We ran GGA-PBE on Pb₇SnS₄Se₄ (space group Cmmm) (biaxially strained by -0.5% in the (100) plane) and found that its energy relative to the unstrained cell is 0.433 meV/atom and its mean in-plane stress, positive in tension is -0.495 GPa.
When VWN₂ (space group R3̄m) (constrained to the TiWN₂ lattice) is calculated with WC, the density of states within about 0.2 eV of the Fermi level is 0.825 states/eV per atom, the mean Fermi velocity is 4.381 10⁵ m/s and the largest spin moment on one atom is 0.000 μB.
When TiTaC (space group P3m1) is calculated with GGA-PBEsol, the density of states within about 0.2 eV of the Fermi level is 0.967 states/eV per atom and the mean Fermi velocity is 2.699 10⁵ m/s.
When Mn₂Ti₂O₇ (space group C2/m) is calculated with r²SCAN, the net magnetic moment is 0.00 μB/atom.
When SnGeSe₄ (space group P3̄m1) is calculated with rVV10, the lowest optical phonon at the zone centre (negative if imaginary) is 25.02 cm⁻¹.
When Ba2PCl (space group R-3m) is calculated with WC, the computed band gap is 1.04 eV.
When tetragonal hafnium oxide (biaxially strained by +1% in the (001) plane) is calculated with GGA-PBE (remark: without LO-TO splitting), the highest zone-center phonon frequency is 630 cm-1. Experimentally, unstrained HfO2 (P21/c) has a highest zone-centre phonon of 773 cm⁻¹ (Raman scattering).
We ran PET-OMAD-S (machine-learned potential) on a sheet of GaN and found that its formation energy is -0.17 eV/atom.
When NiRu (space group P4/mmm) is calculated with GGA-PBE, the volume is 12.3 Å³/atom.
We ran GGA-PBEsol on a sheet of WTeS and found that its lowest optical phonon at the zone centre (negative if imaginary) is 88.88 cm⁻¹.
We ran HSE on InGaN₂ (space group P4̄m2) and found that its computed band gap is 1.55 eV. In experiments on In0.5Ga0.5N (alloy, wurtzite, P63mc), the band gap is 1.75 eV (film, 295 K, optical absorption).
We ran GGA-PBE on Rb₂PtS₂ (space group Immm) (uniaxially strained by -1.2% along [100]) and found that its mean electron effective mass is 0.69 m_e.
When Mg₅ZnO₆ (space group C2/m) (uniaxially strained by -1.2% along [100]) is calculated with LDA, the volume is 9.1 Å³/atom.
When Li₂O₃ (space group Pn3̄m) (constrained to the Ag₂O₃ lattice) is calculated with GGA-PBE (remark: doubtful), the density of states within about 0.2 eV of the Fermi level is 0.786 states/eV per atom.
When simple cubic tin is calculated with LDA, the bulk modulus is 57 GPa. As measured, Sn (β-Sn (white), I41/amd) has a bulk modulus of 56.6 GPa (295 K).
When Al8Te2Se5S (space group Pm) (+3% uniaxial strain along [100]) is calculated with PBE+D3(BJ), the longest distance from Se to its first shell of neighbours is 2.525 Å and the mean transverse strain is -0.695 %.